DFT results

| Crystal | Space group | expt. | Theory | Remark | V/N [Å3/atom] |
|---|---|---|---|---|---|
| tetragonal Ba1 Mn2 P2 | I4/mmm | volume = 21.29 Å³/atom (diffraction) | revPBE | - | 20.8 |
| CrB-type niobium monoboride | - | volume = 11.39 Å³/atom (diffraction) | B3LYP | - | 11.6 |
| orthorhombic BiSeI (bismuth selenide iodide) | Pnma | volume = 32.34 Å³/atom (293 K, diffraction) | r2SCAN0 | - | 34.7 |
| Nb3Se5Cl7 | P21/m | volume = 24.81 Å³/atom (diffraction) | revTPSS | it relaxed far from the starting structure | 31.5 |
| cubic antimony sesquioxide | - | volume = 17.10 Å³/atom (diffraction) | rev-vdW-DF2 | - | 17.5 |
| triclinic B1 Na1 O8 Si3 | P-1 | volume = 11.33 Å³/atom (diffraction) | rev-vdW-DF2 | - | 11.4 |
| pyrite-type zinc disulfide | - | - | HSE06+D3 | - | 16.9 |
| CdCl2-type NiCl2 | R-3m | volume = 20.31 Å³/atom (diffraction) | DFT-PBEsol | - | 20.2 |
| orthorhombic Ba3 Dy2 P4 S16 | Pbcn | volume = 24.72 Å³/atom (293 K, diffraction) | r2SCANh | - | 25.3 |
| tetragonal Ga1 Zr2 | I4/mcm | volume = 20.39 Å³/atom (diffraction) | PBE0 | - | 20.3 |
| rhombohedral lithium metaniobate | R3c | volume = 10.62 Å³/atom (293 K, diffraction) | BLYP | - | 11.2 |
| ilmenite-type magnesium metasilicate | - | volume = 8.75 Å³/atom (diffraction) | optB86b-vdW | - | 8.9 |